DFT results

Within PBE, InAuSb2 in P-4m2 (on the lattice of InGaSb2) is found to have a theoretical band gap E$_g$ of 0.0 eV.

Within r²SCAN, Cd$_3$SiS in No. 156 is found to have a density ρ of 6.109 g/cm^3, a mean nearest-neighbour distance of 2.752 Å, a lattice parameter a of 3.657 Å, a lattice parameter c of 9.325 Å and an average distance from the Cd site to its 10 nearest neighbors of 3.161 Å.

Experiment gives unstrained CoPd (alloy, Fm-3m) an ordered moment of 2 μB (for Co, neutron diffuse scattering). Within PBEsol, CoPd in No. 6 (applied [001]–[010] shear of +6.75%) is found to have an electronic density of states near the Fermi level (within about 0.2 eV) of 1.030 states/eV per atom, a spin polarization P close to the Fermi level of -70.63 %, a largest single-site spin moment (m$_{max}$) of 1.920 Bohr magnetons, an energy relative to the unstrained structure of 12.03 meV atom⁻¹ and a shear component of the stress tensor of 4.450 GPa.

A15 Mo$_3$Ir (+2.4% biaxial strain parallel to (001)) was studied in r²SCAN, where its electronic density of states near the Fermi level (within about 0.2 eV) equals 1.153 states/eV per atom.

KMgBO3 in P63/mmc was studied in PBEsol, where its lowest zone-centre optic mode frequency (negative when imaginary) equals 123.3 cm^-1, its mean electronic dielectric constant ε$_∞$ equals 2.880, its directionally averaged long-wavelength refractive index equals 1.697 and its birefringence (n$_e$ − n$_o$) equals -0.074.

Within PBEsol, PdNiSi$_2$ in No. 31 (uniaxially strained by -1% along [001]) is found to have an electronic density of states near the Fermi level (within about 0.2 eV) of 0.278 states/eV per atom, an energy relative to the unstrained structure of 0.465 meV atom⁻¹ and a uniaxial stress (+ tensile, − compressive) of -1.178 GPa.

ZrTaGe2 in Pmm2 (-1.6% uniaxial strain along [010]) was studied in PET-OMAD-S (machine-learned potential), where its energy relative to the unstrained structure equals 0.025 meV atom⁻¹ and its uniaxial stress (+ tensile, − compressive) equals -0.762 GPa.

In the lab, Pt (Fm-3m) shows a C44 of 76.5 GPa (fcc), a Poisson's ratio of 0.38 (fcc), a longitudinal speed of sound of 3.96 km/s (polycrystal, 293 K), a transverse speed of sound of 1730 m/s (293 K) and a Debye temperature of 230 K (approximate value). Pt in Fm-3m was studied in r²SCAN, where its C44 equals 57.70 GPa, its ν$_{VRH}$ equals 0.411, its longitudinal wave speed c$_L$ in a polycrystal equals 4.022 km s⁻¹, its transverse acoustic velocity v$_T$ in polycrystalline form equals 1.565 km s⁻¹ and its elastic Debye temperature θ$_D$ equals 212.6 K.